We ran HSE06+D3(BJ) on Hf2NbSnS8 (space group P2/m) (+1% uniaxial strain along [001]) and found that its theoretical band gap E_g is 0.00 eV. When BaNa2GeSSe3 (space group Cm) (-1% biaxial strain in the (001) plane) is calculated with HSE06, the theoretical band gap E_g is 2.82 eV. We ran vdW-DF on rhombohedral Al₂BaCa₂Ga₂ (space group R3̄m, #166) and found that its theoretical band gap E_g is 0.00 eV. We ran GW (G0W0@r2SCAN) on SiF4 (space group C2/c) (on the lattice of GeF4) and found that its theoretical band gap E_g is 13.17 eV. When Ni12AlP3 (space group P4/mmm) (-1.6% biaxial strain in the (100) plane) is calculated with r2SCAN+rVV10, the theoretical band gap E_g is 0.00 eV. When D022 NbAl3 (space group I4/mmm) is calculated with v2-sregTM, the theoretical band gap E_g is 0.00 eV. When NbAl3 (tI8 (Al3Ti type), I4/mmm) is measured, the band gap is 0 eV (a metal, no gap). When orthorhombic carbon ditelluride (CTe₂) (space group Pbcn, #60) is calculated with rVV10, the theoretical band gap E_g is 0.55 eV. We ran r2SCAN+rVV10 on rhombohedral Bi₂FeNaO₆ (space group R3, #146) and found that its theoretical band gap E_g is 0.65 eV. When orthorhombic C₁₀H₄F₂O₂Te (space group Pnma, #62) is calculated with r2SCANh, the theoretical band gap E_g is 3.65 eV. We ran r2SCAN on trigonal HfSe₂Te₂W (space group P3m1, #156) (at 1.5 GPa) and found that its theoretical band gap E_g is 0.00 eV. We ran mBJ on cubic CoNbO₆Pb₂ (space group Fm3̄m, #225) and found that its theoretical band gap E_g is 2.11 eV. We ran PBEsol on monoclinic tin (Sn) (space group C2/m, #12) and found that its theoretical band gap E_g is 0.00 eV. Measurements on Sn (α) find a band gap of 0.0 eV (300 K, direct). We ran DD-r2SCANH on tetragonal Be₂CuInTe₄ (space group I4̄2m, #121) and found that its theoretical band gap E_g is 1.56 eV. When B3 beryllium selenide (under biaxial strain of -3% in the (111) plane) is calculated with PBEsol, the theoretical band gap E_g is 2.17 eV. Measurements on unstrained BeSe (F-43m) find a band gap of 4.2 eV. We ran optB88-vdW on triclinic C₆H₁₀Cl₄N₄Sn (space group P1̄, #2) (at 1.5 GPa) and found that its theoretical band gap E_g is 1.56 eV. We ran HSE06 on famatinite-type In3GaAs4 (space group I-42m) (+3% uniaxial strain along [001]) and found that its theoretical band gap E_g is 0.41 eV. As measured, unstrained In3GaAs4 (alloy, F-43m) has a band gap of 0.57 eV (13 K, photoluminescence).